Computed values

- Mg2Ir2Zn in I4/mmm: r2SCAN volume 15.2 Å³/atom
- TaW$_2$ in I4/mmm: PBEsol volume 16.2 Å³/atom
- Y2Hf3 in Cmcm: r2SCAN volume 26.9 Å³/atom
- Sn$_5$As$_6$ in R3m, nonmagnetic calculation: r2SCAN volume 25.7 Å³/atom
- FeNi$_6$Al in Fm$\bar{3}$m: r2SCAN volume 10.9 Å³/atom
- Bi4Ti9O18 in P-1: PBEsol volume 15.9 Å³/atom
- AgHgVO4 in Imma: r2SCAN volume 14.4 Å³/atom; vs experiment: AgHgVO4 (C2): volume = 14.04 Å³/atom (293 K, diffraction)
- K$_2$MgSiS$_4$ in I$\bar{4}$2m: r2SCAN+rVV10 volume 22.9 Å³/atom
- CaSc$_7$V$_7$O$_{28}$(SO$_4$) in Cm: HSE06 volume 11.8 Å³/atom
- ordered Cs$_{0.5}$Na$_{0.5}$Sn$_{0.5}$Si$_{2.5}$As$_2$P in P2$_1$/m: r2SCAN volume 28.1 Å³/atom
- NbNiPt$_2$ in I4/mmm: r2SCAN+rVV10 volume 14.4 Å³/atom
- RhPd4ZnI in P4/mmm: r2SCAN volume 17.3 Å³/atom
- EuZn$_7$Ni$_8$(CN)$_{32}$ in I$\bar{4}$2m: HSEsol volume 18.4 Å³/atom
- ordered PdTe$_{1.5}$Se$_{0.5}$ in P$\bar{3}$m1: r2SCAN volume 23.8 Å³/atom
- CaGeN$_2$ in I$\bar{4}$2d: r2SCAN volume 13.2 Å³/atom
- Nb$_2$Mo$_2$MnBeAlSi in Ima2: r2SCAN volume 14.4 Å³/atom
- Ba$_{12}$Sr$_4$Ca$_7$Mo$_8$O$_{45}$(BO$_3$) in Cm: HSE06 volume 14.5 Å³/atom
- Fe$_4$SnSb in P$\bar{6}$2m: r2SCAN volume 18.5 Å³/atom
- PbTiI$_6$ in P$\bar{1}$: r2SCAN+rVV10 volume 37.6 Å³/atom
- MgTiS2 in P63/mmc: r2SCAN volume 16.3 Å³/atom
- Ga$_8$Al$_7$Ge$_2$SiAs$_{14}$ in Cm: r2SCAN volume 22.8 Å³/atom
- Pt3Rh4Se13 in P-3: r2SCAN+rVV10 volume 20.1 Å³/atom
- Pd$_2$S$_3$ in Pmmn: vdW-DF3-opt2 volume 21.1 Å³/atom
- cubic perovskite CsCdF3 in Pm-3m: r2SCAN+rVV10 volume 17.6 Å³/atom